compound	space group	case	method	remark	result	lab value
Sr2IrO4	I4/mmm	-	DFT (PBE)	-	volume per atom 14 Å³ per atom	Sr2IrO4 (I41/acd): volume = 13.89 Å³/atom (diffraction)
NiCdO4	Amm2, #38	external pressure of 10 GPa	PBE+D3(BJ)	-	volume per atom 10 Å³ per atom	-
Ga2AlAs3	Imm2, #44	-	GW (G0W0@PBE)	-	calculated minimum direct energy gap 1.484 eV	-
Cu2GaInO4	P-3m1, #164	-	SevenNet-0+D3(BJ) (machine-learned potential)	-	Hill shear modulus 29.86 GPa; aggregate Young's modulus Y (VRH) 83.65 GPa; single-crystal elastic constant C11 166.2 GPa; single-crystal elastic constant C12 90.89 GPa; single-crystal elastic constant C13 113.5 GPa; single-crystal elastic constant C33 404.2 GPa	-
IrTiSi2	Pmn21, #31	-	PET-OMat-S (machine-learned potential)	-	bulk modulus K 162 GPa	-
Zn2STe	R3m, #160	uniaxially strained by +1.5% along [0001]	DFT (PBE)	-	volume per atom 25 Å³ per atom	-
WMoCo6	P-6m2	-	DFT-LDA	doubtful: it includes the strain energy of another functional's geometry	E_form -0.2 eV atom⁻¹	-
GaIn2As3	Cmcm, #63	external pressure of 6 GPa	r²SCAN+rVV10	-	DOS near E_F (about ±0.4 eV) 0.443 states/eV per atom	-
zincblende TiC	-	-	DFT (PBEsol)	-	calculated minimum direct energy gap 0.353 eV	-
GaAlAsSb	P3m1	+0.5% uniaxial strain along [1-100]	DFT (PBE)	-	energy relative to the unstrained structure 0.103 meV/atom; axial stress under uniaxial loading (tensile positive) 0.325 GPa	-
PtSeTe	P3m1, #156	external pressure of 1 GPa	rVV10	-	volume per atom 24 Å³ per atom	-
TaMo2CrN4	P3m1, #156	external pressure of 9 GPa	MACE-MPA-0 (machine-learned potential)	-	volume per atom 10 Å³ per atom	-
In5N2P2As	I-4m2	-1% biaxial strain in the (001) plane	DFT (PBEsol)	-	volume per atom 21 Å³ per atom	-
Ge2SnSe2Te	Imm2, #44	-	DFT (PBEsol)	-	unit-cell parameter a 4.084 angstrom; lattice parameter b 5.819 angstrom; c 12.55 angstrom; ρ 6.120 g/cm3; mean distance to the closest neighbouring atom 2.765 angstrom; shortest bond length from Te to its first coordination sphere 2.795 angstrom	-
Mn3Co4	R-3m, #166	-	r2SCAN meta-GGA	-	DOS near E_F (about ±0.2 eV) 1.490 states/eV per atom	-
In2NAs	P3m1, #156	(0001) in-plane biaxial strain of +1%	DFT (PBE)	-	volume per atom 23 Å³ per atom	-
ZnGeS2	P4/nmm, #129	external pressure of 2 GPa	rVV10	-	volume per atom 22 Å³ per atom	-
KNaVF6	F-43m	+2% biaxial strain in the (001) plane, other dimensions held	MACE-MPA-0 (machine-learned potential)	-	energy relative to the unstrained structure 2.548 meV/atom; average in-plane stress (tensile positive) 1.125 GPa	-
Y4GaSb	R-3m	-	PET-MAD-S 1.6 (machine-learned potential)	-	Hill shear modulus 15.89 GPa; aggregate Young's modulus Y (VRH) 43.42 GPa; single-crystal elastic constant C11 76.09 GPa; single-crystal elastic constant C12 45.68 GPa; single-crystal elastic constant C13 41.30 GPa; single-crystal elastic constant C33 77.82 GPa	-
Ni2PCl	P-4m2, #115	-	PET-OMat-S (machine-learned potential)	-	E_form -0.3 eV atom⁻¹	-
PbFCl-type BaFCl	-	(001) in-plane biaxial strain of +1.6%	HSE06@PBE	-	calculated minimum direct energy gap 6.938 eV	-
cubic perovskite PbTiO3	-	-	DFT (PBE)	doubtful	electron band mass 0.70 m_0	-
Rb4Ca3CdCl12	Im-3m, #229	uniaxially strained by -0.75% along [001]	DFT-LDA	-	volume per atom 28 Å³ per atom	-
BaHgAs	P63/mmc, #194	-	DFT (PBE)	-	DOS near E_F (about ±0.2 eV) 0.543 states/eV per atom	-
layered LiCoO2	-	(11-20) in-plane biaxial strain of -1.5%	BLYP	-	energy relative to the unstrained structure 3.527 meV/atom; average in-plane stress (tensile positive) -4.535 GPa	-
VWS3Te	P3m1, #156	-	PBE+D3(BJ)	-	DOS near E_F (about ±0.2 eV) 0.429 states/eV per atom; degree of spin polarisation around E_F -45.69 %; largest single-site spin moment (m_max) 0.621 μB	-
Ta5Pt3Si8	Pm, #6	-	PET-OMAD-S (machine-learned potential)	-	bulk modulus K 183 GPa	-
GeSi3O8	C2, #5	uniaxially strained by -1% along [001]	DFT (PBEsol)	-	volume per atom 15 Å³ per atom	-
Mn2Fe2Co	Cm	+1.2% biaxial strain in the (001) plane	DFT (PBEsol)	doubtful	total magnetic moment per atom 0.3 μB per atom	-
Fe2Ga	Cmmm, #65	-	DFT (PBE)	doubtful: it includes the strain energy of another functional's geometry	E_form 0.1 eV atom⁻¹	-
LaLi2AlO4	C2/m, #12	external pressure of 10 GPa	DFT (PBEsol)	-	volume per atom 11 Å³ per atom	-
4H-SiC	P63mc, #186	external pressure of 8 GPa	PBE0@PBE	-	calculated energy gap 3.8 eV	SiC (4H polytype, P63mc) at ambient pressure: band gap = 3.26 eV